DFT results

rhombohedral NdErFe17 in R3m | DFT (r2SCAN) | cell volume per atom: 13.8 Å³/atom
B2 YRh | DFT (r2SCAN) | cell volume per atom: 19.9 Å³/atom [experimental value: volume = 19.77 Å³/atom (diffraction)]
rhombohedral ordered GeTe0.5Se0.5 in R-3m | r²SCAN+rVV10 | cell volume per atom: 24.0 Å³/atom
NpPuB4 in P6/mmm | DFT (r2SCAN) | cell volume per atom: 11.5 Å³/atom
monoclinic K3BAs2 in C2/c | DFT (r2SCAN) | cell volume per atom: 31.0 Å³/atom
monoclinic HgSbP in C2 | r²SCAN+rVV10 | cell volume per atom: 26.2 Å³/atom
tetragonal Mn7GaN2 in P4/mmm | DFT (r2SCAN) | cell volume per atom: 12.5 Å³/atom
CeCrN2 in P21/c | DFT (r2SCAN) | cell volume per atom: 12.3 Å³/atom
Y2TeSe2 in Immm | r²SCAN+rVV10 | cell volume per atom: 31.6 Å³/atom
orthorhombic Lu2Ni2Al in Immm | DFT (r2SCAN) | cell volume per atom: 17.5 Å³/atom
triclinic Li4Ni5O10 in P-1 | DFT (r2SCAN) | cell volume per atom: 8.7 Å³/atom
SbSe2 in C2/m | vdW-DF-cx | cell volume per atom: 26.2 Å³/atom
monoclinic HgNb2O6 in C2/m | DFT (r2SCAN) | cell volume per atom: 13.6 Å³/atom
tetragonal CaHgZn2Te4 in I-42m | r²SCAN+rVV10 | cell volume per atom: 33.2 Å³/atom
MgHgS2 in Pmn21 | r²SCAN+rVV10 | cell volume per atom: 23.9 Å³/atom
tetragonal Pr2Co3OsSi4 in P-4m2 | DFT (r2SCAN) | cell volume per atom: 16.2 Å³/atom
trigonal ordered GaSe0.5S0.5 in P-3m1 | r²SCAN+rVV10 | cell volume per atom: 23.1 Å³/atom
tetragonal Ca5GeSi2 in I4/mcm | DFT (r2SCAN) | cell volume per atom: 27.0 Å³/atom
tetragonal Li2HgSiO4 in I-42m | DFT (r2SCAN) | cell volume per atom: 11.1 Å³/atom
tetragonal ordered Cd0.5Zn0.5Te in P-4m2 | r²SCAN+rVV10 | cell volume per atom: 31.2 Å³/atom
cubic Ba8SrB6N12 in Pm-3m | DFT (r2SCAN) | cell volume per atom: 18.8 Å³/atom
CaCrF6 in R-3 | hybrid DFT (HSE06) | cell volume per atom: 16.4 Å³/atom [experimental value: volume = 14.54 Å³/atom (diffraction)]
2H-strontium nickelate | r²SCAN+U | cell volume per atom: 11.9 Å³/atom
SrIrO4 in C2/c | DFT (r2SCAN) | cell volume per atom: 15.1 Å³/atom
hexagonal Mg2PtSi in P63/mmc | DFT (r2SCAN) | cell volume per atom: 16.9 Å³/atom [experimental value: volume = 16.73 Å³/atom (diffraction)]
monoclinic Ba3Mo2O8 in C2 | r²SCAN+U | cell volume per atom: 16.9 Å³/atom
tetragonal MgCoGe in P4/nmm | r²SCAN+rVV10 | cell volume per atom: 15.0 Å³/atom
cubic MnNi7 in Fm-3m | DFT (r2SCAN) | cell volume per atom: 10.8 Å³/atom
trigonal Tl2SnAs2S6 in P-3 | r²SCAN+rVV10 | cell volume per atom: 25.2 Å³/atom [experimental value: volume = 25.17 Å³/atom (diffraction)]
tetragonal Ag4HfTe4 in I-42m | DFT (r2SCAN) | cell volume per atom: 30.4 Å³/atom
triclinic SbI3Br2Cl6 in P-1 | r²SCAN+rVV10 | cell volume per atom: 32.7 Å³/atom
Mg2Ge3O8 in C2/m | DFT (r2SCAN) | cell volume per atom: 10.3 Å³/atom